First-principles data

Calculations on Hf₃GeO₈ in I4̄2m with hybrid DFT (HSE06) yield a calculated direct gap Eg^dir of 6.59 eV and a calculated band gap including spin-orbit coupling of 6.39 eV.
With hybrid DFT (HSE06), we obtain for V₂PdO₆ in C2/c a 300 K lattice thermal conductivity (LTC) along a from the Peierls–Boltzmann equation using HSE06 of 5.47 W/(m K), a κL along b at 300 K (BTE, HSE06) of 3.94 W/(m K), a c-axis κl at T = 300 K obtained by solving the BTE at the HSE06 level of 5.41 W/(m K), a Λ at κ_cum/κL = 0.5 (HSE06 phonon BTE, 300 K) of 11.5 nm, a mean phonon thermal conductivity κph at 300 K for isotopically pure material (Boltzmann transport, HSE06) of 4.91 W/(m K) and a four-phonon scattering fraction for heat-carrying phonons at 300 K (BTE, HSE06) of 21.3 %.
With DFT (r2SCAN), we obtain for Pt₅MgAs in P4/mmm a volume per atom of 15.8 Å³ per atom.
With DFT (r2SCAN), we obtain for a (101) slab of CuLaBaTe₃ in Pnma an ionization potential of 4.85 eV.
With r²SCAN, with a whole hole, we obtain for La₂NBr₂F in Ibam a cross-section σ at the first nitrogen K-edge NEXAFS peak with a full 1s hole of 2.395 Mb, a photon energy of the first N K-edge NEXAFS peak (FCH) of 400.3 eV, a N K-edge energy at the first inflection point (full core hole) of 397.1 eV and an energy of the strongest N K-edge peak (full core hole) of 400.3 eV.
Calculations on orthorhombic InS with HSEsol yield a calculated direct gap Eg^dir of 2.48 eV, a calculated band gap including spin-orbit coupling of 2.04 eV, a mass per unit volume of 5.18 g cm⁻³ and an energy relative to competing phases of -42 meV atom⁻¹. Measurements on it find a smallest direct gap of 2.58 eV (orthorhombic, single crystal, 10 K, optical absorption), a band gap of 2.07 eV (β, orthorhombic, indirect) and a density of 5.2 g/cm³ (orthorhombic, 298 K).
With vdW-DF-cx, we obtain for merenskyite (PdTe₂) a net spin moment of 0.00 Bohr magnetons per atom.
Calculations on V2O3(SeO4)2 in C2/c with r²SCAN+rVV10 yield a formation energy from the elements of -1.47 eV/atom.
With DFT (r2SCAN), we obtain for Np₂C₃ in I4̄3d a flat-surface solar absorptance of 48 %, a luminous transmittance in daylight (200 nm film) of 0.00 %, a −Re(ε)/Im(ε) at a wavelength of 555 nm of 0.01 and a reflectance R at λ = 555 nm of 48 %.
Calculations on a (0001) slab of Sn₅Te₆ in R3̄m with DFT (r2SCAN) yield a specific surface energy of 0.06 J/m².
Calculations on a (100) slab of orthorhombic Mo₃Al₂O₁₂ with DFT (r2SCAN) yield an ionization potential of 8.49 eV.
Calculations on Ta₃Bi₇O₁₈ in C2/m with DFT (r2SCAN) yield a calculated VBM–CBM gap of 2.86 eV.
With DFT (r2SCAN), we obtain for ZnBeSi2N4 in I-4 a lattice thermal conductivity along the a axis at 300 K from the Boltzmann transport equation with r2SCAN of 48.91 W/(m K), a κph(300 K) parallel to b from the Peierls–Boltzmann equation at the r²SCAN level of 48.91 W/(m K), a c-axis phonon thermal conductivity κph at T = 300 K (Boltzmann transport equation, r²SCAN meta-GGA) of 61.39 W/(m K), a phonon mean free path at 50% cumulative lattice thermal conductivity at 300 K (BTE, r2SCAN) of 235.7 nm, a r2SCAN-BTE orientationally averaged lattice thermal conductivity at 300 K in the isotopically pure limit of 58.35 W/(m K) and a four-phonon scattering fraction for heat-carrying modes at 300 K from the Boltzmann transport equation with r2SCAN of 2.1 %.
Calculations on Sc₂Sr₂BaO₅I₂ in I4/mmm with a learned potential, harmonic, on a structure that the potential relaxed and DFT didn't yield a MLIP-predicted lowest ω_opt(Γ) (< 0 if imaginary) of 49 cm^-1, an ω_max(Γ) (MLIP, no LO-TO splitting) of 718 cm^-1, a lowest cell-doubling zone-boundary phonon frequency (MLIP, imaginary modes shown as negative) of 16 cm^-1, a largest imaginary phonon frequency from a machine-learning potential (given as negative, 0 if none) of 0 cm^-1, a maximum phonon frequency (machine-learning potential) of 773 cm^-1 and an average vibrational frequency calculated with a machine-learned force field of 251 cm^-1.
Calculations on a (012) slab of CoFeSi in Pnma with DFT (r2SCAN) yield a specific surface energy of 1.90 J/m².
Calculations on Na₂TeO₃ in P3̄ with hybrid DFT (HSE06) yield a formation energy from the elements of -1.44 eV/atom. When Na2TeO3 (P21/c) is measured, the formation enthalpy is -1003 kJ/mol.